rhombohedral PdSn₄Te₄ in No. 160 / r²SCAN+rVV10 / volume 30.9 Å³/atom
trigonal In₃SbTe₂ in No. 164 / DFT-r2SCAN / volume 29.4 Å³/atom
orthorhombic CsLaMgSTe₂ in No. 36 / DFT-HSE06 / volume 39.0 Å³/atom
trigonal HSi in No. 164 / HSE06+D3 / volume 15.4 Å³/atom; vs measured: volume = 17.15 Å³/atom (diffraction)
Ba2Sr2Ca2H7Cl4F in Pmm2 / DFT-r2SCAN / volume 18.8 Å³/atom
trigonal B₂BrMg₂N₄Y in No. 164 / DFT-r2SCAN / volume 14.3 Å³/atom
orthorhombic CsNa₂Sb in No. 59 / HSE06+D3 / volume 34.5 Å³/atom
orthorhombic AsB₂P in No. 33 / DFT-r2SCAN / volume 12.6 Å³/atom
tetragonal Ge₂La₂RhRu in No. 115 / DFT-PBEsol / volume 21.2 Å³/atom
TeO2 in C2/c / r²SCAN+rVV10 / volume 15.3 Å³/atom; vs measured: TeO2 (P41212): volume = 14.66 Å³/atom (diffraction)
NiNb6S14 in R3 / r²SCAN+rVV10 / volume 19.2 Å³/atom
orthorhombic BMoSbTa₂ in No. 63 / r²SCAN+rVV10 / volume 17.4 Å³/atom
KZr2O2N in P63/mmc / DFT-r2SCAN / volume 13.5 Å³/atom
orthorhombic GeLaO₅Rh in No. 55 / DFT-r2SCAN / volume 12.2 Å³/atom
AlP in Fd-3 / DFT-r2SCAN / volume 34.2 Å³/atom
trigonal GdO₁₆RbSn₁₂Sr₂ in No. 143 / DFT-r2SCAN / volume 18.8 Å³/atom
MgMn2Rh4Hg2H in I4/mmm / DFT-r2SCAN / volume 14.5 Å³/atom
TlSr2RhNb2O9 in P-3m1 / DFT-r2SCAN / volume 12.8 Å³/atom
rhombohedral ClFN₂Th₂ in No. 166 / r²SCAN+rVV10 / volume 18.8 Å³/atom
CaCdZn2F8 in I-4 / DFT-r2SCAN / volume 12.5 Å³/atom
rhombohedral AlIn₃Pd₄ in No. 146 / DFT-r2SCAN / volume 17.1 Å³/atom
rhombohedral Ca₂GaO₆Sb in No. 148 / r²SCAN+rVV10 / volume 11.4 Å³/atom
trigonal O₁₄PbRe₂TeZn₂ in No. 163 / r²SCAN+rVV10 / volume 13.9 Å³/atom
La2Ti2O7 in Cmc21 / DFT-HSE06 / volume 12.6 Å³/atom; vs measured: La2Ti2O7 (P21): volume = 12.65 Å³/atom (diffraction)
beta-Br₃Ti in No. 193 / r²SCAN+rVV10 / volume 28.2 Å³/atom; vs measured: Br3Ti (R-3): volume = 28.21 Å³/atom (diffraction)
rhombohedral Bi₂Hg₂Pt₃ in No. 166 / r²SCAN+rVV10 / volume 22.1 Å³/atom
monoclinic BGaO₃ in No. 15 / DFT-r2SCAN / volume 10.9 Å³/atom; vs measured: BGaO3 (R-3c): volume = 8.53 Å³/atom (100 K, diffraction)
Ti28CuC24 in R-3, no spin / DFT-r2SCAN / volume 11.0 Å³/atom
Hf6Ge7Se7 in P2/c / r²SCAN+rVV10 / volume 19.4 Å³/atom
Ta6CN2 in P312 / DFT-PBEsol / volume 13.2 Å³/atom
trigonal MgO₆SiTe in No. 149 / DFT-r2SCAN / volume 10.3 Å³/atom
triclinic Ba₂MoNi₈O₃₂Sr₂V₇ in No. 1 / r²SCAN+U / volume 12.2 Å³/atom